PBE+D3(BJ) run on SnSi3C4 (#215) finished: calculated max. energy gap near EF = 1.757 eV, calculated energy gap between occupied and unoccupied states = 1.757 eV
LAK run on GaAl3P2Sb2 (P-4m2) finished: calculated max. energy gap near EF = 1.328 eV, calculated energy gap between occupied and unoccupied states = 1.328 eV
DFT (PBE) run on 2H-elemental silicon, Ga_Si center, 6.25% Ga doping finished: calculated max. energy gap near EF = 0.349 eV, calculated energy gap between occupied and unoccupied states = 0.000 eV [lab value: undoped Si (4-layer polytype, P63/mmc): band gap 1.2 eV (optical transmission)]
HSE06@PBE run on Mg2ZnO3 (#164), neutral V_O center (next to 3 Mg and 3 Zn), 24-site supercell finished: calculated max. energy gap near EF = 2.962 eV, calculated energy gap between occupied and unoccupied states = 2.962 eV
hybrid DFT (HSE06) run on Ca3PI3 (#221), neutral V_I center, 28-site supercell (remark: doubtful) finished: calculated max. energy gap near EF = 1.125 eV
DFT (LDA) run on MgZnTe2 (#8) finished: calculated max. energy gap near EF = 1.395 eV, calculated energy gap between occupied and unoccupied states = 1.395 eV
hybrid DFT (HSE06) run on w-boron nitride, neutral N_i center, 36-site supercell finished: calculated max. energy gap near EF = 2.997 eV, calculated energy gap between occupied and unoccupied states = 1.258 eV, total magnetization of the cell = 1 Bohr magnetons, maximum local spin moment = 0.527 Bohr magnetons [lab value: undoped BN (phase not stated): band gap 6.0 eV]
SCAN run on Y2TaNbO8 (C2), neutral O interstitial, 24-atom cell finished: calculated max. energy gap near EF = 3.808 eV, calculated energy gap between occupied and unoccupied states = 3.808 eV
DFT (PBEsol) run on zinc tungsten oxide (ZnWO4) (#216), vanadium-on-tungsten substitution, 25% V doping finished: calculated max. energy gap near EF = 3.947 eV, calculated energy gap between occupied and unoccupied states = 0.000 eV
PBE0@PBE run on ZnAl2Se4 (I-4), neutral Al vacancy (site 1 of 2), 35-atom cell (remark: doubtful) finished: calculated max. energy gap near EF = 1.920 eV [lab value: undoped ZnAl2Se4 (I-4): band gap 3.68 eV (single crystal, 10 K, direct, from A exciton series limit, E||c, excitonic reflection spectra)]
DFT (r2SCAN) run on BiSb3SeTe5, neutral V_Te center (site 2 of 5) in a sheet, 20-site supercell finished: calculated max. energy gap near EF = 0.375 eV, calculated energy gap between occupied and unoccupied states = 0.375 eV
DFT (LDA) run on spinel magnesium gallium oxide, In_Mg center, 1 in every 4 substituted finished: calculated max. energy gap near EF = 2.715 eV, calculated energy gap between occupied and unoccupied states = 0.000 eV
hybrid DFT (HSE06) run on Cd2MgZnTe4 (#82), Cu_Cd center (site 2 of 2), 1 in every 8 substituted finished: calculated max. energy gap near EF = 1.492 eV, calculated energy gap between occupied and unoccupied states = 0.240 eV, maximum local spin moment = 0.160 Bohr magnetons
AM05 run on monoclinic HfO2 (P21/c) finished: calculated max. energy gap near EF = 3.994 eV, calculated energy gap between occupied and unoccupied states = 3.994 eV [lab value: band gap 5.8 eV (monoclinic)]
HSE06@PBE run on Sr2HfO4 (P42/ncm), neutral Hf-on-Sr antisite, 28-atom cell finished: calculated max. energy gap near EF = 4.017 eV, calculated energy gap between occupied and unoccupied states = 1.206 eV
hybrid DFT (HSE06) run on K2TaSbO6 (P4/mmm), N substituting for O (next to 1 Sb and 1 Ta), 8.33% N (remark: doubtful) finished: calculated max. energy gap near EF = 0.952 eV